| compound | space group | case | method | remark | result | measured |
|---|---|---|---|---|---|---|
| α-CsPbI3 | - | - | GW (G₀W₀@PBE) | - | calculated smallest direct gap 2.065 eV | - |
| trigonal TiO2 | No. 152 | - | rigid-ion Morse (force field) | - | elastic stiffness coefficient c44 11.59 GPa; ν (Hill average) 0.407; longitudinal acoustic velocity (polycrystalline average) 7.004 km s⁻¹; polycrystalline shear wave velocity 2.777 km s⁻¹; elastic-constant Debye temperature T_D 349.9 K | TiO2 (phase not stated): transverse speed of sound = 5.15 km/s (isotropic average); TiO2 (rutile, P42/mnm): Poisson's ratio = 0.27, longitudinal speed of sound = 9.15 km/s (polycrystal), Debye temperature = 781 K (from elastic constants, averaged acoustic velocities) |
| orthorhombic MgAg2SiTe4 | No. 40 | - | PBEsol | - | formation enthalpy -0.13 eV atom⁻¹ | - |
| trigonal ordered Mg0.5Zn0.5O | No. 156 | biaxially strained by +1.5% in the (0001) plane | GW (G₀W₀@PBE) | - | calculated energy band gap 3.38 eV | Mg0.5Zn0.5O (alloy): band gap = 4.5 eV (film, metastable solid solution) |
| hexagonal SnO2 | No. 180 | - | HSE06@PBE | - | calculated energy band gap 3.45 eV | SnO2 (P42/mnm): band gap = 3.6 eV (bulk) |
| tetragonal NaSnO3 | No. 99 | - | PBEsol | - | formation enthalpy -1.21 eV atom⁻¹ | - |
| PbGePAs | R3m | - | rev-vdW-DF2 | - | density 6.519 g/cm^3; mean NN distance 2.515 Å; a 3.516 Å; c-axis lattice parameter 27.54 Å; ⟨d_NN⟩ (Ge site, 4-fold coordination) 2.363 Å | - |
| isoferroplatinum (Pt3Fe) | - | - | SCAN | not the ground state | mean atomic volume 14.2 Å³ per atom | volume = 14.42 Å³/atom (diffraction) |
| Sr2InTaO6 | C2/m | +3% biaxial strain in the (100) plane | PBE | - | E_strain 19.92 meV per atom; average in-plane normal stress (+ tensile, − compressive) 7.404 GPa | - |
| monoclinic PtNi3Ge2Si2 | No. 6 | - | PBEsol | - | formation enthalpy -0.51 eV atom⁻¹ | - |
| hexagonal MoCo2 | No. 194 | - | r²SCAN | - | calculated energy band gap 0.00 eV | - |
| InAu7O4 | C2/m | - | PBEsol | doubtful | average electron effective mass 0.38 m_0 | - |
| L10 AuCu | No. 123 | (001) biaxial strain, ε_∥ = +1%, ε_⊥ = 0 | PBEsol | - | mean NN distance 2.718 Å; minimum distance from Au to its nearest neighbors 2.718 Å; longest center-to-vertex distance in the Au coordination polyhedron 2.828 Å | - |
| beta-Si3N4 | No. 176 | biaxially strained by +0.75% in the (0001) plane | GFN1-xTB (tight binding) | - | average electron effective mass 1.24 m_0 | Si3N4 (amorphous): electron mass = 0.5 m_e (film, approximate value) |
| monoclinic K2HfF6 | No. 15 | biaxially strained by +2% in the (001) plane | HSE06@PBE | - | calculated smallest direct gap 9.450 eV | - |
| MgZnSe2 | Cm | -2.4% uniaxial strain along [001] | PBE | - | average electron effective mass 0.15 m_0 | - |
| GeSiO4 | P21 | - | r²SCAN | - | mean atomic volume 15.4 Å³ per atom | - |
| TiZr2TaSi4 | Pmm2 | - | MACE-MPA-0 (machine-learned potential) | - | formation enthalpy -0.48 eV atom⁻¹ | - |
| tetragonal InAl2NP2 | No. 119 | - | PBE | doubtful: the gap is so narrow that the bands may be inverted | average electron effective mass 0.07 m_0 | - |
| monoclinic MnCl2 | No. 12 | - | rVV10 | - | mean atomic volume 22.7 Å³ per atom | - |
| MgCl2 | - | ultrathin sheet | PBE | - | calculated smallest direct gap 5.844 eV | - |
| orthorhombic TaSiC2 | No. 25 | - | PBEsol | - | density 8.450 g/cm^3; mean NN distance 1.815 Å; a 2.585 Å; b 2.875 Å; c-axis lattice parameter 6.163 Å; ⟨d_NN⟩ (Ta site, 2-fold coordination) 2.297 Å | - |
| Nb4CrN5 | R-3m | - | LDA | - | formation enthalpy -1.27 eV atom⁻¹ | - |
| orthorhombic SeBr4 | No. 19 | - | TASK | - | direction-averaged hole mass m_h (harmonic mean) 2.725 m_0 | - |